{"compound": "KScSe2", "space_group": "P-3m1", "method": "r2SCAN+D3(BJ)", "static ε_r": 13.3}
{"compound": "Sr2Ca4TeS5", "space_group": "C2", "method": "r²SCAN", "remark": "doubtful", "average electron effective mass [mₑ]": 0.43}
{"compound": "Ta4RuCo", "space_group": "I422", "method": "HSE", "volume [A^3/atom]": 16.1}
{"compound": "Ga5N3As2", "space_group": "R3m", "system": "+2% biaxial strain in the (10-10) plane", "method": "CHGNet 0.3.0 (machine-learned potential)", "lowest optical phonon frequency at Γ (imaginary shown as negative) [cm-1]": 27.20}
{"compound": "La-Rh compound La2Rh", "space_group": "R-3m", "system": "-0.8% biaxial strain in the (0001) plane", "method": "GGA-PBEsol", "remark": "doubtful: it relaxed to a cell whose proportions differ from the given one's by over 8%", "lowest optical phonon frequency at Γ (imaginary shown as negative) [cm-1]": 72.39}
{"compound": "ZnIn2GeN4", "space_group": "I-42m", "method": "HSE", "remark": "without LO-TO splitting", "maximum zone-center phonon frequency (no LO-TO splitting) [cm-1]": 717}
{"compound": "Mg2LaYNi4Ga4", "space_group": "C2/m", "method": "GGA-PBEsol", "incompressibility [GPa]": 94}
{"compound": "Pt-Pd-In compound PtPdIn", "space_group": "C2/m", "system": "+1.8% shear strain between [010] and [001]", "method": "PET-OMAD-S (machine-learned potential)", "lowest optical phonon frequency at Γ (imaginary shown as negative) [cm-1]": 70.75}
{"compound": "GaAlSb2", "space_group": "I-42d", "measured": "Al0.5Ga0.5Sb (alloy, F-43m): Knoop hardness 335 kgf/mm² (polycrystal)", "method": "LDA", "empirical-model Hv [GPa]": 4.818, "longitudinal acoustic velocity (polycrystalline average) [km s⁻¹]": 4.450, "isotropic aggregate V_S [km s⁻¹]": 2.514, "Debye temperature from elastic wave velocities [K]": 274.2}
{"compound": "Ta-Cr compound Ta3Cr", "space_group": "Pm-3n", "method": "GGA-PBEsol", "volume [A^3/atom]": 16.5}
{"compound": "tungstenite (WS2)", "space_group": "P6_3/mmc", "system": "-4.5% uniaxial strain along [1-100]", "measured": "unstrained WS2 (P63/mmc): volume 17.68 Å³/atom (diffraction)", "method": "rev-vdW-DF2", "volume [A^3/atom]": 17.5}
{"compound": "La3LuSe4F4", "space_group": "Imm2", "method": "GGA-PBEsol", "frequency of the highest optical mode at Γ in the computed cell [cm-1]": 423.4, "mixing energy relative to LuSeF and LaSeF in the Cmcm structure [meV per atom]": 22.99}